DFT results

PBEsol predicts that SnSiO$_4$ (P2$_1$, No. 4) has a density of 3.970 g/cm³, a mean distance to the nearest neighbour of 1.742 Å, a lattice constant a of 5.332 Å, a lattice constant b of 4.237 Å, a lattice constant c of 7.804 Å and a β of the conventional cell of 90.00 °.
r²SCAN gives Cd$_2$SSe (Pmc2$_1$, No. 26) a density of 5.135 g/cm³ and a mean distance to the nearest neighbour of 2.577 Å.
PBE predicts that InAlO3 (R32) (R32 order with 12% unlike pairs) has a density of 5.752 g/cm³, a mean distance to the nearest neighbour of 1.981 Å, a lattice constant a of 5.170 Å and a lattice constant c of 28.41 Å.
PBE+D3(BJ) predicts that NbMoS$_2$Se$_2$ (P$\bar{6}$m2, No. 187) has a density of 5.937 g/cm³, a mean distance to the nearest neighbour of 2.499 Å, a lattice constant a of 3.277 Å, a lattice constant c of 12.35 Å and a mean distance from the Mo site to its 6 nearest neighbours of 2.430 Å.
PBE predicts that GeBiGaSe4 (I-4m2) has a density of 6.219 g/cm³, a mean distance to the nearest neighbour of 2.739 Å, a lattice constant a of 5.719 Å, a lattice constant c of 10.89 Å and a mean distance from the Ga site to its 6 nearest neighbours of 2.767 Å.
PBEsol gives SrCa6Sn (P4/mmm) a density of 2.549 g/cm³, a mean distance to the nearest neighbour of 3.549 Å, a lattice constant a of 5.238 Å, a lattice constant c of 10.61 Å and a mean distance from the Sn site to its 12 nearest neighbours of 3.566 Å.
PBEsol gives TiMoN$_2$ (P3m1, No. 156) a density of 6.116 g/cm³, a mean distance to the nearest neighbour of 1.933 Å, a lattice constant a of 3.057 Å, a lattice constant c of 5.765 Å and a mean distance from the Mo site to its 4 nearest neighbours of 2.050 Å.
PBEsol predicts that HfCoPtSi2 (I-4m2) has a density of 11.38 g/cm³, a mean distance to the nearest neighbour of 2.416 Å, a lattice constant a of 3.777 Å, a lattice constant c of 9.994 Å and a mean distance from the Pt site to its 4 nearest neighbours of 2.333 Å.
PBEsol gives CoCu3 (Pmm2) a density of 9.323 g/cm³, a mean distance to the nearest neighbour of 2.447 Å, a lattice constant a of 2.447 Å, a lattice constant b of 4.135 Å, a lattice constant c of 4.392 Å and a mean distance from the Co site to its 12 nearest neighbours of 2.503 Å.
r²SCAN predicts that rock-salt VC (Fm-3m) has a density of 5.856 g/cm³, a mean distance to the nearest neighbour of 2.074 Å, a lattice constant a of 4.149 Å and a mean distance from the C site to its 6 nearest neighbours of 2.074 Å. In experiments on it, the density is 5.77 g/cm³ (face-centred cubic) and a = 4.172 Å (B1).
PBEsol gives rhombohedral perovskite BiAlO$_3$ a density of 8.574 g/cm³, a mean distance to the nearest neighbour of 1.974 Å, a lattice constant a of 5.363 Å, a lattice constant c of 13.25 Å and a mean distance from the Al site to its 6 nearest neighbours of 1.923 Å. Experimentally, it has a density of 8.201 g/cm³ (perovskite, from unit-cell volume) and a = 5.375, c = 13.393 Å (trigonal).
PBEsol gives Pb2NCl (P-4m2) a density of 7.529 g/cm³, a mean distance to the nearest neighbour of 2.500 Å, a lattice constant a of 3.637 Å, a lattice constant c of 7.734 Å and a mean distance from the Pb site to its 2 nearest neighbours of 2.324 Å.
r²SCAN predicts that BiSi3 (Im-3m) (+2% biaxial strain in the (001) plane) has a density of 5.633 g/cm³, a mean distance to the nearest neighbour of 2.742 Å, a shortest distance from Bi to its first shell of neighbours of 2.742 Å, a longest distance from Bi to its first shell of neighbours of 2.807 Å and a strain normal to the (001) plane of -0.387 %.
PBE predicts that MgCaF$_4$ (Cmmm, No. 65) has a density of 2.818 g/cm³, a mean distance to the nearest neighbour of 2.063 Å, a lattice constant a of 6.978 Å, a lattice constant b of 7.127 Å, a lattice constant c of 3.326 Å and a mean distance from the Ca site to its 6 nearest neighbours of 2.260 Å.
PBEsol predicts that PdSi (P2$_1$3, No. 198) has a density of 7.928 g/cm³, a mean distance to the nearest neighbour of 2.561 Å, a lattice constant a of 4.830 Å and a mean distance from the Pd site to its 13 nearest neighbours of 2.773 Å. In the lab, PdSi (Pnma) shows a density of 7.69 g/cm³.
r²SCAN predicts that hexagonal WO3 (P6/mmm) has a density of 6.387 g/cm³, a mean distance to the nearest neighbour of 1.906 Å, a lattice constant a of 7.404 Å, a lattice constant c of 3.808 Å and a shortest distance from W to another atom of 1.904 Å. Measurements on WO3 (P6/mmm) find a = 7.298, c = 3.899 Å (powder, diffraction). Measurements on WO3 (P21/c) find a density of 7.16 g/cm³.